## CuLaBaS₂Se (Cmcm), -1.5% biaxial strain in the (100) plane
DFT (r2SCAN) results
average volume per atom: 26.1 Å3/atom

## Cu4In3Sb (Cmmm)
PET-OMat-S (machine-learned potential) results
average volume per atom: 19.9 Å3/atom

## CoNi5Si6 (Pmm2)
DFT (LDA) results
average volume per atom: 11.0 Å3/atom

## IrFe₇ (P4/mmm)
hybrid DFT (HSE06) results
average volume per atom: 12.7 Å3/atom

## Fe2InSi (P4/mmm)
DFT (PBEsol) results
average volume per atom: 12.6 Å3/atom

## InSc₂S (R-3m), -1.5% uniaxial strain along [1-100]
DFT (LDA) results
average volume per atom: 19.4 Å3/atom

## stishovite (SiO2) (P42/mnm)
rev-vdW-DF2 results
average volume per atom: 8.0 Å3/atom
experiment: volume = 7.75 Å³/atom (diffraction)

## Cs₄Se₂TeS₃ (P1), P1 order with 25% unlike pairs
DFT (PBEsol) results
average volume per atom: 35.6 Å3/atom

## ReUB₃ (P6₃/mmc), +1.2% biaxial strain in the (0001) plane
r2SCAN+SOC results
average volume per atom: 11.5 Å3/atom
experiment: unstrained ReUB3 (P63/mmc): volume = 11.40 Å³/atom (diffraction)

## GaNiRu₂Hf₄ (R-3m)
DFT (r2SCAN) results
remark: doubtful
average volume per atom: 17.0 Å3/atom

## MnCoO4 (P21)
r2SCAN+D3(BJ) results
remark: doubtful
average volume per atom: 10.4 Å3/atom

## Pd₅YS (P4/mmm)
DFT (PBEsol) results
average volume per atom: 16.1 Å3/atom

## PdCsO₆Br (P312), +0.75% biaxial strain in the (11-20) plane
hybrid DFT (HSE06) results
average volume per atom: 16.5 Å3/atom

## HBr (P63/mmc)
rev-vdW-DF2 results
average volume per atom: 17.7 Å3/atom
experiment: HBr (Cmc21): volume = 23.36 Å³/atom (diffraction)

## C6H18AlCl3N2 (Pnma), +2% uniaxial strain along [100]
rVV10 results
average volume per atom: 9.8 Å3/atom
experiment: unstrained C6H18AlCl3N2 (Pnma): volume = 10.38 Å³/atom (203 K, diffraction)

## BSiPN₄ (R3)
N12 results
average volume per atom: 11.4 Å3/atom

## SnZn₂Cu₄GeSe₈ (C2), at 0.5 GPa
PET-OMAD-S (machine-learned potential) results
average volume per atom: 21.8 Å3/atom

## PtZr₂S₆ (P-3m1)
r2SCAN+D3(BJ) results
average volume per atom: 21.2 Å3/atom

## SnTa₂ (P6₃/mmc)
DFT (r2SCAN) results
average volume per atom: 18.9 Å3/atom

## NiSr₂H₄ (I4/mmm)
rSCAN results
average volume per atom: 14.3 Å3/atom

## Al₄ZnAs₄S (R3m), -2.4% biaxial strain in the (0001) plane
DFT (PBEsol) results
average volume per atom: 21.4 Å3/atom

## Ti₂Co₂Hf₃Si₅ (Pmm2)
DFT (PBEsol) results
average volume per atom: 16.8 Å3/atom

## Bi₄PbSrO₈ (Cm)
MACE-MPA-0+D3(BJ) (machine-learned potential) results
average volume per atom: 18.2 Å3/atom

## Cu₅Ag₄Ti (P3m1)
DFT (r2SCAN) results
average volume per atom: 14.5 Å3/atom

## Ga₃AgAsPSe₂ (P2), Pmm2 order
PET-OMAD-S (machine-learned potential) results
average volume per atom: 22.8 Å3/atom

## Co₆RhRu (Pmm2)
MACE-MPA-0 (machine-learned potential) results
average volume per atom: 11.9 Å3/atom

## HfCaN₂ (P4/nmm)
hybrid DFT (HSE06) results
average volume per atom: 15.6 Å3/atom

## Cu₈Ir (I4/mmm)
GAM results
average volume per atom: 12.8 Å3/atom

## Lu₂SbO₂ (I4/mmm)
MS-B86bl results
average volume per atom: 18.7 Å3/atom

## CdSnTeSe (P4/mmm), at 3 GPa
DFT (PBEsol) results
average volume per atom: 25.5 Å3/atom

## Zn₄S₂SeTe (Ama2)
hybrid DFT (HSE06) results
average volume per atom: 22.9 Å3/atom

## Cu₃AgPd (C2/c)
r2SCAN+rVV10 results
average volume per atom: 13.1 Å3/atom